First-principles data

NaP2BiSe6 (space group P21, no. 4)
functional: DFT-PBE
remark: doubtful: the k-points may have missed a band edge, or a crossing of bands
average electron effective mass: 1.33 mₑ

NiCoIn (space group P63/mmc)
functional: DFT-PBE
theoretical density: 9.114 g/cc
average nearest-neighbour interatomic distance: 2.536 angstrom
a-axis length: 4.346 angstrom
lattice parameter c: 5.178 angstrom
avg. NN distance at the Co site (11 neighbors): 2.695 angstrom

PbAl2O4 (lead aluminate) (space group Cc, no. 9), same cell size and shape as PbGa2O4
functional: DFT-PBEsol
calculated minimum direct band gap: 3.945 eV

In4P3As (space group R-3m, no. 166), -0.8% equibiaxial strain in (10-10)
functional: MACE-MPA-0 (machine-learned potential)
average volume per atom: 21.5 A^3/atom

In4HfZrSi2O14 (space group Cm, no. 8)
functional: SevenNet-l3i5 (machine-learned potential)
arithmetic mean of the Voigt and Reuss shear moduli: 37.93 GPa
E_Hill: 102.0 GPa
Poisson's ratio (Voigt–Reuss–Hill average): 0.344
longitudinal wave velocity of the polycrystalline aggregate: 5.434 km/s
speed of sound (shear waves, polycrystal): 2.650 km/s
Debye temperature from elastic constants: 366.8 K

ZnCd3Te4 (space group P-43m), -1.2% uniaxial strain along [110]
functional: DFT (LDA)
softest optical mode frequency at q = 0 (negative if unstable): 36.87 cm⁻¹

WB4 (space group Immm)
functional: DFT-PBEsol
average volume per atom: 8.5 A^3/atom
measured: WB4 (P63/mmc): volume 7.42 Å³/atom (diffraction)

Zn2SnTe3 (space group P3m1)
functional: HSE06@PBE
calculated minimum direct band gap: 1.549 eV

TaVN2 (space group P-6m2, no. 187)
functional: DFT-PBE
a-axis length: 2.869 angstrom
lattice parameter c: 5.545 angstrom
theoretical density: 10.92 g/cc
average nearest-neighbour interatomic distance: 2.136 angstrom

Bi3Ta3Te4Se2 (space group P3m1)
functional: optB88-vdW
density of electronic states g(E) within roughly 0.4 eV on either side of the Fermi level: 0.355 states/eV per atom

Ti2InN MAX phase, under uniaxial strain of -1.5% in the [11-20] direction
functional: SevenNet-0 (machine-learned potential)
strain energy per atom: 1.281 meV per atom
uniaxial stress σ (positive in tension): -1.886 GPa

CuCdS2 (space group P-4m2, no. 115), 2 GPa
functional: DFT-PBE
density of electronic states g(E) within roughly 0.2 eV on either side of the Fermi level: 0.767 states/eV per atom
⟨vF⟩: 3.028 10⁵ m/s

paraelectric lithium metatantalate, under uniaxial strain of -2% in the [0001] direction
functional: DFT-r2SCAN
calculated energy band gap: 3.77 eV
measured: unstrained LiTaO3 (R3c): band gap 4.64 eV (optical absorption edge)

WHfTe4, nanosheet, in-plane εxx = εyy = +0.5%
functional: MACE-MPA-0 (machine-learned potential)
softest optical mode frequency at q = 0 (negative if unstable): 48.74 cm⁻¹

Fe3CoNi8 (space group Pmmm, no. 47), -0.75% equibiaxial strain in (100)
functional: DFT-PBEsol
a-axis length: 3.502 angstrom
b-axis lattice constant: 3.486 angstrom
lattice parameter c: 10.32 angstrom
theoretical density: 9.171 g/cc
average nearest-neighbour interatomic distance: 2.445 angstrom
minimum first-shell distance around Fe: 2.434 angstrom

Mg2CdWO6 (space group Imm2, no. 44)
functional: DFT (LDA)
calculated energy band gap: 1.76 eV

Ba2ZrSnO6 (space group P4/mmm, no. 123)
functional: MACE-MPA-0 (machine-learned potential)
average volume per atom: 15.0 A^3/atom

low quartz (silicon(IV) oxide), -1% equibiaxial strain in (0001)
functional: PET-OMat-S (machine-learned potential)
strain energy per atom: 0.822 meV per atom
average of the two in-plane principal stresses (tension taken as positive): -0.992 GPa

In2Ga3Al3N8 (space group Pm, no. 6)
functional: SCAN
remark: doubtful: it includes the strain energy of another functional's geometry
enthalpy of formation: -0.77 eV/atom

SnSi7C4Ge4 (space group P3m1, no. 156)
functional: DFT-PBE
calculated energy band gap: 0.00 eV

CuSbS2O8 (space group Pm, no. 6), (001) plane strained biaxially by -2.4%, remaining dimensions unchanged
functional: DFT-PBEsol
average nearest-neighbour interatomic distance: 1.577 angstrom
minimum first-shell distance around Cu: 1.942 angstrom
longest Cu bond length in the first coordination shell: 1.987 angstrom

KNi2ZnF7 (space group Imma, no. 74)
functional: DFT-r2SCAN
magnetic moment: 0.00 Bohr magnetons per atom

CaMg2Sb2 (space group P-3m1, no. 164)
functional: DFT-r2SCAN
average volume per atom: 28.5 A^3/atom
measured: volume 28.51 Å³/atom (diffraction)

PtPd2NiSi2 (space group P3m1, no. 156)
functional: PET-OMat-S (machine-learned potential)
elastic constant C44: 61.96 GPa
Poisson's ratio (Voigt–Reuss–Hill average): 0.354
longitudinal wave velocity of the polycrystalline aggregate: 4.695 km/s
speed of sound (shear waves, polycrystal): 2.232 km/s
Debye temperature from elastic constants: 305.8 K